[DFT-r2SCAN] YCuO3 (Pbcm): atomic volume = 12.1 Å³/atom
[DFT-r2SCAN] Ta0.25V0.75 (Im-3m), random alloy: atomic volume = 14.6 Å³/atom
[r²SCAN+rVV10] Hf0.743Zr0.257S2 (P-3m1), random alloy: atomic volume = 22.5 Å³/atom
[DFT-r2SCAN] Sr0.969Ru0.031O (Fm-3m), random alloy: atomic volume = 16.9 Å³/atom
[r²SCAN+rVV10] Sn0.242Zr0.758Se2 (P-3m1), random alloy: atomic volume = 26.0 Å³/atom
[r²SCAN+rVV10] GeSb2Se4 (R-3m): atomic volume = 25.6 Å³/atom
[r²SCAN+rVV10] CuNiSr2 (P6_3/mmc): atomic volume = 29.4 Å³/atom
[DFT-r2SCAN] Al0.625Mo0.375N (P6_3mc), random alloy: atomic volume = 11.2 Å³/atom
[r²SCAN+rVV10] (H3O)2MgZr2(SO4)6·2H2O (P1): atomic volume = 11.3 Å³/atom
[r²SCAN+rVV10] GaSe (P-6m2): atomic volume = 24.5 Å³/atom [measured: volume = 24.14 Å³/atom (diffraction)]
[r²SCAN+rVV10] scandium iodate (Sc(IO3)3) (R-3): atomic volume = 14.6 Å³/atom [measured: volume = 14.67 Å³/atom (diffraction)]
[DFT-r2SCAN] imiterite (HgAg2S2): atomic volume = 20.8 Å³/atom [measured: volume = 20.34 Å³/atom (diffraction)]
[DFT-r2SCAN] triclinic copper tungstate (P-1): atomic volume = 11.1 Å³/atom [measured: volume = 11.10 Å³/atom (diffraction)]
[DFT-r2SCAN] Hf3MgN4 (Pm-3m): atomic volume = 11.3 Å³/atom
[DFT-r2SCAN] SrK2P4O12 (I-4): atomic volume = 14.8 Å³/atom [measured: volume = 14.83 Å³/atom (diffraction)]
[DFT-r2SCAN] parsonsite (Pb2UO10P2): atomic volume = 15.5 Å³/atom [measured: volume = 15.32 Å³/atom (diffraction)]
[DFT-r2SCAN] CuIn0.875B0.125S2 (I-42d), random alloy: atomic volume = 20.3 Å³/atom
[DFT-r2SCAN] RhCrAs (P-62m): atomic volume = 14.9 Å³/atom [measured: volume = 14.58 Å³/atom (diffraction)]
[r²SCAN+U] NiGdO2 (C2/m): atomic volume = 16.1 Å³/atom
[DFT-r2SCAN] GaP0.745As0.255 (F-43m), random alloy: atomic volume = 20.9 Å³/atom
[DFT-r2SCAN] CuGa0.25B0.75Se2 (I-42d), random alloy: atomic volume = 18.1 Å³/atom
[r²SCAN+rVV10] schmitterite (uranyl tellurite) (Pbcm): atomic volume = 14.8 Å³/atom [measured: volume = 15.30 Å³/atom (diffraction)]
[r²SCAN+rVV10] C22H24O16Pr2 (P-1): atomic volume = 10.1 Å³/atom
[r²SCAN+rVV10] Ge0.75Rh0.25Se (Pnma), random alloy (remark: The cell didn't keep the structure that is given, since its atoms moved up to 2.2 Å from their sites, so its values are those of a distorted form): atomic volume = 21.3 Å³/atom
[r²SCAN+rVV10] CdHg3S4 (I-42m): atomic volume = 25.4 Å³/atom
[r²SCAN+U] RhNiSr3O6 (R-3c): atomic volume = 13.3 Å³/atom
[r²SCAN+rVV10] TiTe1.476Se0.524 (P-3m1), random alloy: atomic volume = 26.2 Å³/atom
[DFT-r2SCAN] ZnBaAsF (P4/nmm): atomic volume = 21.4 Å³/atom
[DFT-r2SCAN] Ag0.733Cu1.267ZnSnS4 (I-42m), random alloy: atomic volume = 20.9 Å³/atom
[DFT-r2SCAN] Mg2K2Si2O7 (P-31m): atomic volume = 11.3 Å³/atom
[r²SCAN+rVV10] Cd0.625Fe0.375Se (P63mc), random alloy: atomic volume = 26.0 Å³/atom
[DFT-r2SCAN] Nb1.286Hf3.714Te4 (I4/m), random alloy: atomic volume = 23.6 Å³/atom